DFT results

Experimentally, AlAs (F-43m) has a volume of 22.67 Å³/atom (diffraction). When B3 aluminium arsenide is calculated with DFT (LDA), the cell volume per atom is 22.6 Å³/atom.